CsCl-type NaF was studied in DFT (PBEsol), where its mean electron effective mass equals 0.53 electron masses.
In the lab, unstrained Te (P3221) shows a volume of 33.77 Å³/atom (diffraction). Within r2SCAN+rVV10, Te-I (+1.2% uniaxial strain parallel to [0001]) is found to have a volume of 34.2 Å³ per atom.